Computed values

GeSc₂Se₂Te₂ (R3m); PET-MAD-S 1.6 (machine-learned potential); volume 29.2 Å³/atom
Li2VO3 (Cc); DFT-PBE; mean distance from the V site to its 6 nearest neighbours 1.949 Å
barium calcium tungsten oxide (I4/m), +2.4% (110) biaxial strain; DFT-PBEsol (remark: without LO-TO splitting); top optical phonon 792 cm-1; vs expt.: unstrained Ba2CaWO6 (I4/m): highest zone-centre phonon = 834 cm⁻¹ (powder, Raman)
wurtzite GaAs (P63mc), +3.6% uniaxial strain along [0001]; MS2; energy relative to the unstrained cell 13.19 meV/atom; uniaxial stress, positive in tension 5.027 GPa
Sr₂AlBiO₆ (Fm3̄m); DFT-PBE (remark: doubtful: it includes the strain energy of another functional's geometry); energy of formation -2.21 eV/atom
ordered AgI₀.₅Br₀.₅ (P4/mmm); PET-OMAD-S (machine-learned potential); volume 24.9 Å³/atom
CuAu-I-type GaSb₀.₅As₀.₅, +1.12% shear, axes [110] and [001]; DFT-PBE; lowest optical phonon at the zone centre (negative if imaginary) 59.88 cm⁻¹
InGaAlN₃ (Cc), +1.2% (100) biaxial strain; PET-OMAD-S (machine-learned potential); volume 12.4 Å³/atom